{"formula": "trirutile Ta₂VO₆", "case": "(001) biaxial strain, ε = +3%", "xc": "EV93", "remark": "not the ground state", "magnetic moment [Bohr magnetons per atom]": 0.33}
{"formula": "CaMnSb₂ (calcium manganese antimonide)", "sg": "P4/nmm, #129", "case": "(001) biaxial strain, ε = +3%", "xc": "TASK", "magnetic moment [Bohr magnetons per atom]": 0.00}
{"formula": "C₁₀H₈Cl₂CuI₂N₂", "sg": "P-1, #2", "case": "+1% [100] uniaxial strain", "xc": "HSEsol", "magnetic moment [Bohr magnetons per atom]": 0.04}
{"formula": "LaNiNb₂O₇F", "sg": "P4/mmm, #123", "xc": "HSE06", "magnetic moment [Bohr magnetons per atom]": 0.17}
{"formula": "VWS₃Se", "sg": "P3m1, #156", "case": "at 2 gigapascals", "xc": "LDA", "magnetic moment [Bohr magnetons per atom]": 0.06}
{"formula": "α-Sr₂VO₄", "sg": "I4/mmm, #139", "case": "ε_biax = +1.5% in the (001) plane, all other strains zero", "xc": "PBEsol", "magnetic moment [Bohr magnetons per atom]": 0.12}
{"formula": "Fe-Pd compound FePd", "sg": "Pm-3m, #221", "xc": "r2SCAN", "remark": "not the ground state", "magnetic moment [Bohr magnetons per atom]": 1.76, "experimental value": "FePd (alloy, Fm-3m): saturation moment per atom 1.685 μB (magnetic induction)"}
{"formula": "SrNi₂O₃ (strontium nickel oxide)", "sg": "Cmmm, #65", "xc": "PBEsol", "remark": "doubtful", "magnetic moment [Bohr magnetons per atom]": 0.13}
{"formula": "YCuCoGe₂ (yttrium copper cobalt germanide)", "sg": "I-4m2, #119", "xc": "MGGAC", "magnetic moment [Bohr magnetons per atom]": 0.34}
{"formula": "UNi₂P₂ (uranium nickel phosphide)", "sg": "I4/mmm, #139", "case": "+0.75% [110] uniaxial strain", "xc": "r2SCAN", "magnetic moment [Bohr magnetons per atom]": 0.48}
{"formula": "Hf₂TiCrN₄ (hafnium titanium chromium nitride)", "sg": "Pmm2, #25", "case": "ε_biax = +1.6% in the (100) plane, all other strains zero", "xc": "PBEsol", "remark": "doubtful: the k-mesh, or the interpolation on it, may be too coarse", "magnetic moment [Bohr magnetons per atom]": 0.25}
{"formula": "Ir-Co-Ni compound Ir₁₂Co₂Ni", "sg": "I4/m, #87", "xc": "rMS-RPBEl", "magnetic moment [Bohr magnetons per atom]": 0.31}
{"formula": "FeWO₄Cl", "sg": "Pmmn, #59", "case": "↑↑ spin arrangement", "xc": "LDA+U", "magnetic moment [Bohr magnetons per atom]": 0.71}
{"formula": "Mg-Co-Pb compound Mg₂Co₂Pb", "sg": "P4/mbm, #127", "xc": "PBEsol+SOC", "magnetic moment [Bohr magnetons per atom]": 0.21}
{"formula": "Cs₃FeS₄ (cesium iron sulfide)", "sg": "I4/mmm, #139", "xc": "r2SCAN", "remark": "not the ground state", "magnetic moment [Bohr magnetons per atom]": 0.63}
{"formula": "Pu-Al compound Pu₃Al", "sg": "P4mm, #99", "case": "(001) biaxial strain, ε = +3.6%", "xc": "r2SCAN", "magnetic moment [Bohr magnetons per atom]": 0.00}